DFT results

formula  symmetry  case  theory  remark  calculated band gap [eV]  measured
C12H12Cl4AuN2  P-1, #2  -  HSE06+D3(BJ)  doubtful: a missing or small moment may come from starting with too little spin, or none  0.00  -
Sr2SnP2  Immm  -  hybrid DFT (HSE06)  -  0.00  -
Co2RuTa  P4/mmm, #123  uniaxial [100] strain of -1.2%  DFT (r2SCAN)  -  0.00  -
Al6N2P3As  Cm, #8  -  HSE12s  -  1.13  -
Ge3Sn2SeTe4  Cm  -  DFT (r2SCAN)  -  0.32  -
Sr3Ga2Cu2O5Se2  I4/mmm  +1% uniaxial strain along [100]  hybrid DFT (HSE06)  -  1.03  -
In2S2Te  R3m  -  HSE06+D3(BJ)  -  0.00  -
Ga3Al3S6TeSe2  Cm, #8  +2% isotropic strain within the (001) plane  hybrid DFT (HSE06)  -  1.56  -
delafossite InAgO2  R-3m  +3.38% shear strain between [1-100] and [11-20]  hybrid DFT (HSE06)  -  1.60  unstrained InAgO2 (3-layer polytype, R-3m): band gap = 2.05 eV (powder, diffuse reflectance)
SnTaTi2  P42/mmc, #131  -1% isotropic strain within the (001) plane  optB88-vdW  -  0.00  -
AlCuF4  P-43m, #215  at 4 gigapascals  DFT (PBEsol)  -  0.45  -
BaNiO3  P63mc  +2.25% biaxial strain in the (0001) plane, other dimensions held  DSH  -  4.12  -
SnAuScS4  Imma, #74  -  HISS  -  1.08  -
fcc Cu  -  -  BEEF-vdW  -  0.00  band gap = 0 eV (a metal, no gap)
Mo4SSe3Te4  Cm, #8  at 2 gigapascals  r2SCAN+rVV10  -  0.52  -
ZnAu5Ag4  P2/m, #10  uniaxial [100] strain of -0.5%  hybrid DFT (HSE06)  -  0.00  -
Nb2Ta3V2C7  R3m, #160  uniaxial ε_[0001] = +2.4%, ε⊥ = 0  DFT (PBEsol)  -  0.00  -
Ru2TaTiSi4  P4mm, #99  -  hybrid DFT (HSE06)  -  0.00  -
Ti4Zr2GeAs2  Amm2, #38  -  DFT (PBEsol)  -  0.00  -
Zn2Au2Ca3Sb4  P-3m1, #164  -  optB88-vdW  -  0.00  -
Au5Fe3  P2/m, #10  using the Fe3Ir5 cell parameters  DFT (r2SCAN)  doubtful: the cell isn't fully relaxed  0.00  -
CdCaAs  C2/m, #12  -  DFT (r2SCAN)  -  0.99  -
Ir3Ge  Pm-3m  -  MS-B86bl  -  0.00  -
Mg2SrBa3Si4O14  Cm, #8  uniaxial [010] strain of +1%  hybrid DFT (HSE06)  -  6.24  -